DFT results

According to PBE+D3(BJ), TlInS3 in R3m (+1% biaxial strain in the (0001) plane) has a unit-cell edge length a of 3.917 angstrom, a unit-cell edge length c of 25.57 angstrom, a crystallographic density Dx of 6.089 g/cm^3, a mean distance to the closest neighbouring atom of 2.628 angstrom, a minimum first-shell coordination distance d_min of Tl of 2.599 angstrom and a maximum first-shell Tl–neighbour separation r_max of 2.938 angstrom.
According to GGA-PBEsol, In3Al4P3As4 in R3m (+0.8% biaxial strain in the (0001) plane) has a unit-cell edge length a of 4.107 angstrom, a unit-cell edge length c of 69.71 angstrom, a crystallographic density Dx of 4.135 g/cm^3, a mean distance to the closest neighbouring atom of 2.485 angstrom, a minimum first-shell coordination distance d_min of In of 2.528 angstrom and a maximum first-shell In–neighbour separation r_max of 2.574 angstrom.
According to DFT-LDA, ordered Cd0.2Zn0.8Te in I-4m2 has a unit-cell edge length a of 4.299 angstrom, a unit-cell edge length c of 30.54 angstrom, a crystallographic density Dx of 5.953 g/cm^3, a mean distance to the closest neighbouring atom of 2.622 angstrom, a minimum first-shell coordination distance d_min of Te of 2.604 angstrom and a maximum first-shell Te–neighbour separation r_max of 2.757 angstrom.
According to GGA-PBE, CdSn3S4 in R-3m (-3% uniaxial strain along [0001]) has a unit-cell edge length a of 4.129 angstrom, a unit-cell edge length c of 38.57 angstrom, a crystallographic density Dx of 5.221 g/cm^3, a mean distance to the closest neighbouring atom of 2.860 angstrom, a minimum first-shell coordination distance d_min of Cd of 2.792 angstrom and a maximum first-shell Cd–neighbour separation r_max of 2.792 angstrom.
According to rev-vdW-DF2, Si4C3Ge in Pmm2 (at 6 GPa) has a unit-cell edge length a of 2.778 angstrom, a lattice parameter b of 2.986 angstrom, a unit-cell edge length c of 12.38 angstrom, a crystallographic density Dx of 3.575 g/cm^3, a mean distance to the closest neighbouring atom of 1.947 angstrom and a minimum first-shell coordination distance d_min of Si of 1.811 angstrom.
According to GGA-PBEsol, SnZr2SiO8 in P-42m (at 7.5 GPa) has a unit-cell edge length a of 5.026 angstrom, a unit-cell edge length c of 4.843 angstrom, a crystallographic density Dx of 6.208 g/cm^3, a mean distance to the closest neighbouring atom of 1.871 angstrom and an avg. NN distance at the Sn site (4 neighbors) of 1.983 angstrom.
According to r²SCAN, YTaAg2Cu8 in R3m has a unit-cell edge length a of 4.906 angstrom, a unit-cell edge length c of 24.20 angstrom, a crystallographic density Dx of 9.815 g/cm^3, a mean distance to the closest neighbouring atom of 2.559 angstrom, a minimum first-shell coordination distance d_min of Y of 2.880 angstrom and a maximum first-shell Y–neighbour separation r_max of 3.095 angstrom.
At the GGA-PBE level, wurtzite indium phosphide shows a unit-cell edge length a of 4.206 angstrom, a unit-cell edge length c of 6.902 angstrom, a crystallographic density Dx of 4.580 g/cm^3 and a mean distance to the closest neighbouring atom of 2.577 angstrom. In the lab, InP (F-43m) shows a density of 4.79 g/cm³ (theoretical density). In the lab, InP (P63mc) shows a = 4.142, c = 6.801 Å (nanostructure, X-ray diffraction).
At the PBE+D3(BJ) level, TaMoS4 in Pm (-2.4% biaxial strain in the (001) plane) shows a unit-cell edge length a of 5.479 angstrom, a lattice parameter b of 3.157 angstrom, a unit-cell edge length c of 6.198 angstrom, a crystallographic density Dx of 6.574 g/cm^3, a mean distance to the closest neighbouring atom of 2.407 angstrom and a minimum first-shell coordination distance d_min of Mo of 2.401 angstrom.
According to PBE+D3(BJ), Ga2TeSe in P-6m2 (-1% uniaxial strain along [1-100]) has a unit-cell edge length a of 3.910 angstrom, a unit-cell edge length c of 16.26 angstrom, a crystallographic density Dx of 5.306 g/cm^3, a mean distance to the closest neighbouring atom of 2.507 angstrom, a minimum first-shell coordination distance d_min of Te of 2.631 angstrom and a maximum first-shell Te–neighbour separation r_max of 2.636 angstrom.
According to PBE+D3(BJ), WMoSe3Te in P3m1 has a unit-cell edge length a of 3.331 angstrom, a unit-cell edge length c of 13.01 angstrom, a crystallographic density Dx of 8.557 g/cm^3, a mean distance to the closest neighbouring atom of 2.566 angstrom, a minimum first-shell coordination distance d_min of Mo of 2.528 angstrom and a maximum first-shell Mo–neighbour separation r_max of 2.703 angstrom.
At the GGA-PBEsol level, SrMnBi2 in I-4m2 (+0.75% uniaxial strain along [110]) shows a unit-cell edge length a of 4.520 angstrom, a unit-cell edge length c of 22.28 angstrom, a crystallographic density Dx of 8.180 g/cm^3, a mean distance to the closest neighbouring atom of 3.046 angstrom, a minimum first-shell coordination distance d_min of Mn of 2.783 angstrom and a maximum first-shell Mn–neighbour separation r_max of 2.783 angstrom.
At the GGA-PBEsol level, CuAlAsCl in R3m (-2.4% biaxial strain in the (0001) plane) shows a unit-cell edge length a of 3.859 angstrom, a unit-cell edge length c of 19.17 angstrom, a crystallographic density Dx of 4.047 g/cm^3, a mean distance to the closest neighbouring atom of 2.325 angstrom, a minimum first-shell coordination distance d_min of Al of 2.347 angstrom and a maximum first-shell Al–neighbour separation r_max of 2.366 angstrom.
According to GGA-PBEsol, MnFe2Ni9 in Cmmm (at 3 GPa) has a unit-cell edge length a of 4.925 angstrom, a lattice parameter b of 14.77 angstrom, a unit-cell edge length c of 3.480 angstrom, a crystallographic density Dx of 9.116 g/cm^3, a mean distance to the closest neighbouring atom of 2.446 angstrom and a minimum first-shell coordination distance d_min of Mn of 2.463 angstrom.
At the PBE+U level, Sr4Ir3CrO12 in P-1 shows a unit-cell edge length a of 5.596 angstrom, a lattice parameter b of 5.627 angstrom and a unit-cell edge length c of 7.966 angstrom.
At the GGA-PBE level, Hf2Si6C5Ge3 in P3m1 shows a unit-cell edge length a of 3.266 angstrom, a unit-cell edge length c of 25.41 angstrom, a crystallographic density Dx of 5.685 g/cm^3 and a mean distance to the closest neighbouring atom of 2.058 angstrom.
At the GGA-PBEsol level, YSc3InN5 in Cm (-0.5% biaxial strain in the (010) plane) shows a unit-cell edge length a of 10.72 angstrom, a lattice parameter b of 3.264 angstrom, a unit-cell edge length c of 7.890 angstrom, a crystallographic density Dx of 5.646 g/cm^3, a mean distance to the closest neighbouring atom of 2.238 angstrom and a minimum first-shell coordination distance d_min of In of 2.249 angstrom.
According to r²SCAN, tetragonal calcium titanate in I4/mcm has a unit-cell edge length a of 5.372 angstrom, a unit-cell edge length c of 7.794 angstrom, a crystallographic density Dx of 4.014 g/cm^3, a mean distance to the closest neighbouring atom of 2.046 angstrom, a minimum first-shell coordination distance d_min of O of 1.949 angstrom and a maximum first-shell O–neighbour separation r_max of 1.950 angstrom. In the lab, it shows a = 5.498, c = 7.783 Å (tetragonal, high-temperature phase, between 1498 and 1634 K). In the lab, CaTiO3 (Pnma) shows a density of 3.98 g/cm³ (298 K).
According to r²SCAN, K2TaNbO6 in P4mm has a unit-cell edge length a of 3.983 angstrom, a unit-cell edge length c of 8.086 angstrom, a crystallographic density Dx of 5.800 g/cm^3 and a mean distance to the closest neighbouring atom of 2.109 angstrom.
At the GGA-PBE level, Sn2GeTe3 in P-3m1 (+2.4% uniaxial strain along [1-100]) shows a unit-cell edge length a of 4.499 angstrom, a unit-cell edge length c of 10.77 angstrom, a crystallographic density Dx of 6.180 g/cm^3, a mean distance to the closest neighbouring atom of 3.114 angstrom, a minimum first-shell coordination distance d_min of Te of 3.044 angstrom and a maximum first-shell Te–neighbour separation r_max of 3.203 angstrom.
According to r2SCAN+rVV10, Re2O4Cl5 in P1 (+0.75% biaxial strain in the (001) plane) has a unit-cell edge length a of 5.575 angstrom, a lattice parameter b of 5.973 angstrom, a unit-cell edge length c of 7.697 angstrom, a crystallographic density Dx of 4.309 g/cm^3, a mean distance to the closest neighbouring atom of 1.960 angstrom and a minimum first-shell coordination distance d_min of Cl of 2.195 angstrom. Experiment gives Re2O4Cl5 (P1) a = 5.78, b = 6.02 Å (crystal structure determination, on the paper's own axes).
At the GGA-PBEsol level, Ga3AlN2P2 in P3m1 shows a unit-cell edge length a of 3.491 angstrom, a unit-cell edge length c of 11.51 angstrom, a crystallographic density Dx of 4.460 g/cm^3 and a mean distance to the closest neighbouring atom of 2.063 angstrom.
At the GGA-PBE level, Sc2GaN3 in Immm (at 20 GPa) shows a unit-cell edge length a of 3.062 angstrom, a lattice parameter b of 4.377 angstrom, a unit-cell edge length c of 9.068 angstrom, a crystallographic density Dx of 5.510 g/cm^3, a mean distance to the closest neighbouring atom of 2.135 angstrom and a minimum first-shell coordination distance d_min of Ga of 2.121 angstrom.
At the GGA-PBE level, PdNi3Si4 in Pm (+1% biaxial strain in the (100) plane) shows a unit-cell edge length a of 5.250 angstrom, a lattice parameter b of 3.404 angstrom, a unit-cell edge length c of 5.853 angstrom, a crystallographic density Dx of 6.267 g/cm^3, a mean distance to the closest neighbouring atom of 2.328 angstrom and a minimum first-shell coordination distance d_min of Si of 2.263 angstrom.
At the GGA-PBEsol level, PZT 50/50 in Fm-3m shows a unit-cell edge length a of 8.056 angstrom, a crystallographic density Dx of 8.251 g/cm^3 and a mean distance to the closest neighbouring atom of 2.144 angstrom.
According to GGA-PBEsol, PtPdNi2Ge4 in Pm (+0.75% biaxial strain in the (001) plane) has a unit-cell edge length a of 5.561 angstrom, a lattice parameter b of 3.592 angstrom, a unit-cell edge length c of 5.908 angstrom, a crystallographic density Dx of 9.982 g/cm^3, a mean distance to the closest neighbouring atom of 2.415 angstrom and a minimum first-shell coordination distance d_min of Pt of 2.413 angstrom.
According to GGA-PBE, Ca8Rh2Co3 in Pm-3m has a unit-cell edge length a of 6.864 angstrom.
According to GGA-PBE, BeZnS2 in P3m1 (-1.5% biaxial strain in the (0001) plane) has a unit-cell edge length a of 3.585 angstrom, a unit-cell edge length c of 6.070 angstrom, a crystallographic density Dx of 3.404 g/cm^3, a mean distance to the closest neighbouring atom of 2.165 angstrom, a minimum first-shell coordination distance d_min of Zn of 2.287 angstrom and a maximum first-shell Zn–neighbour separation r_max of 2.331 angstrom.
At the GGA-PBE level, ordered PbSe0.5Te0.5 in R-3m (-0.5% biaxial strain in the (0001) plane) shows a unit-cell edge length a of 4.488 angstrom, a unit-cell edge length c of 22.21 angstrom, a crystallographic density Dx of 7.986 g/cm^3, a mean distance to the closest neighbouring atom of 3.152 angstrom, a minimum first-shell coordination distance d_min of Se of 3.118 angstrom and a maximum first-shell Se–neighbour separation r_max of 3.118 angstrom.
At the GGA-PBEsol level, NbWO4 in Cmmm (+1.6% uniaxial strain along [010]) shows a unit-cell edge length a of 6.986 angstrom, a lattice parameter b of 7.156 angstrom, a unit-cell edge length c of 2.748 angstrom, a crystallographic density Dx of 8.238 g/cm^3, a mean distance to the closest neighbouring atom of 2.004 angstrom and a minimum first-shell coordination distance d_min of Nb of 2.058 angstrom.
According to GGA-PBEsol, 3C-silver (at 4 GPa) has a unit-cell edge length a of 4.011 angstrom, a crystallographic density Dx of 11.10 g/cm^3, a mean distance to the closest neighbouring atom of 2.836 angstrom, a minimum first-shell coordination distance d_min of Ag of 2.836 angstrom, a maximum first-shell Ag–neighbour separation r_max of 2.836 angstrom and a dilatation ΔV/V of -3.038 %. In experiments on Ag (Fm-3m) at ambient pressure, the density is 10.53 g/cm³ (polycrystal, rod). In experiments on Ag (fcc, Fm-3m) at ambient pressure, a = 4.09 Å (300 K, derived from recommended density).
According to PBE+D3(BJ), InGaSSe in P3m1 (+3.6% biaxial strain in the (0001) plane) has a unit-cell edge length a of 3.948 angstrom, a unit-cell edge length c of 15.62 angstrom, a crystallographic density Dx of 4.656 g/cm^3, a mean distance to the closest neighbouring atom of 2.542 angstrom, a minimum first-shell coordination distance d_min of In of 2.549 angstrom and a maximum first-shell In–neighbour separation r_max of 2.638 angstrom.